We ran r²SCAN on Pd₂In₃ (space group #164) and found that its heat of formation is -0.56 eV per atom. Measurements on it find a formation enthalpy of -285 kJ/mol, or -0.591 eV per atom (at 300 K, by direct drop calorimetry).

When TlAlSi₃P₄ (space group #8) is calculated with r²SCAN+rVV10, the heat of formation is -0.20 eV per atom.

We ran GGA-PBEsol on LaCuGa (space group Pnma) and found that its heat of formation is -0.47 eV per atom.

When CuSe₂ (space group #58) is calculated with GGA-PBE, the heat of formation is -0.09 eV per atom. In the lab, CuSe2 (Pnnm) shows a formation enthalpy of -43.1 kJ/mol (at 298 K, by calorimetry).

When AcPtIn (space group P-62m) is calculated with r²SCAN, the heat of formation is -1.05 eV per atom.

We ran r²SCAN+rVV10 on Li₃LaBi₂ (space group #164) and found that its heat of formation is -0.88 eV per atom.

We ran r²SCAN on MgGa₂S₄ (space group #82) and found that its heat of formation is -1.08 eV per atom.

We ran r²SCAN on CaThSc₂Si₂ (space group #129) and found that its heat of formation is -0.60 eV per atom.

We ran r²SCAN on HfPt5 (space group P-62m) and found that its heat of formation is -0.71 eV per atom.

We ran r²SCANh on La₃CuGaS₇ (space group #173) and found that its heat of formation is -1.83 eV per atom.

We ran r²SCAN on AgCu₂PS₄ (space group #31) and found that its heat of formation is -0.34 eV per atom.

When α-WO₃ (space group #130) is calculated with r²SCAN, the heat of formation is -2.31 eV per atom. Experiment gives WO3 (P21/c) a formation enthalpy of -842.9 kJ/mol.

When LuCuGa₃ (space group #119) is calculated with r²SCAN, the heat of formation is -0.44 eV per atom.

We ran HSE06+D3 on CaY₂Se₄ (space group #166) and found that its heat of formation is -2.18 eV per atom.

When CsCaRh₄Ge₄ (space group #123) is calculated with r²SCAN, the heat of formation is -0.69 eV per atom.

We ran r²SCAN+rVV10 on BaSrPtSb (space group #216) and found that its heat of formation is -0.80 eV per atom.

We ran r²SCAN on Bi₂Sn₃Se₆ (space group #63) and found that its heat of formation is -0.41 eV per atom.

When TaNBr₂ (space group #44) is calculated with r²SCAN+rVV10, the heat of formation is -0.73 eV per atom.

When Cs3B2C6 (space group R-3m) is calculated with r²SCAN+rVV10, the heat of formation is -0.09 eV per atom.

We ran r²SCAN+rVV10 on Cs₃Ta₆Sn₂Sb₈ (space group #166) and found that its heat of formation is -0.35 eV per atom.

When RbI₃ (space group #62) is calculated with r²SCAN+rVV10, the heat of formation is -0.91 eV per atom. In experiments on RbI3 (Pnma), the formation enthalpy is -345 kJ/mol (orthorhombic).

When ThCl₂F₂ (space group #166) is calculated with r²SCAN+rVV10, the heat of formation is -3.39 eV per atom.

We ran GGA-PBEsol on LuNi3Ru3P4 (space group Pm) and found that its heat of formation is -0.83 eV per atom.

When PdCuH (space group #123) is calculated with r²SCAN+rVV10, the heat of formation is -0.07 eV per atom.

We ran GGA-PBE on Ba2As (space group P-3m1) and found that its heat of formation is -0.90 eV per atom.

We ran r²SCAN on Y₂RuPd (space group #225) and found that its heat of formation is -0.62 eV per atom.

We ran r²SCAN on BaSc₄Au₄ (space group #129) and found that its heat of formation is -0.75 eV per atom.

When Heusler Ni₂MnGe is calculated with GGA-PBE, the heat of formation is -0.20 eV per atom.

When Lu₃HfCN₃ (space group #160) is calculated with r²SCAN, the heat of formation is -1.76 eV per atom.

When SrAl2S4 (space group C222) is calculated with r²SCAN+rVV10, the heat of formation is -1.61 eV per atom.

We ran r²SCAN on Pr₄Y₅Pt₆ (space group #146) and found that its heat of formation is -1.07 eV per atom.

When L12 CuAu₃ is calculated with GGA-PBE, the heat of formation is -0.02 eV per atom. Measurements on CuAu3 (phase not stated) find a formation enthalpy of -16.1 kJ/mol, or -0.0417 eV/atom (298 K).